Task: estimate the vdW-DF-cx result for Al₃P₂N [P-4m2].
Answer: volume 17 Å³ per atom

Q: What does r²SCAN+rVV10 give for Mn₂Ge [P6₃/mmc] (shear strain of +1.5% between the [0001] and [11-20] directions)?
A: The net moment is 2.1 μB per atom.

Task: estimate the HISS result for BiY₂O₂ [I4/mmm] (uniaxial strain ∥ [100]: +3%) (remark: without LO-TO splitting).
Answer: top optical phonon 548 cm⁻¹

Task: estimate the HISS+SOC result for WZrC2 [R-3m].
Answer: density of states within about 0.2 eV of the Fermi level 0.214 states/eV per atom and mean Fermi velocity 7.548 10⁵ m/s

Task: estimate the r2SCAN meta-GGA result for AlInN₂ [Pmm2].
Answer: transverse speed of sound in a polycrystal 3.881 km/s and elastic Debye temperature 551.2 K

Task: estimate the PET-MAD-S 1.6 (machine-learned potential) result for CuO [P42/mmc].
Answer: volume 11 Å³ per atom
When CuO (C2/c) is measured, the volume is 10.13 Å³/atom (diffraction).

Task: estimate the GGA-PBEsol result for Ge₅C [P2₁] (uniaxial strain ∥ [010]: +1.5%) (remark: without LO-TO splitting).
Answer: top optical phonon 545 cm⁻¹

Task: estimate the r2SCAN meta-GGA result for AuPt₇ [Fm-3m].
Answer: density 20.89 g/cm³, mean distance to the nearest neighbour 2.800 Å, lattice constant a 7.921 Å and mean distance from the Au site to its 12 nearest neighbours 2.800 Å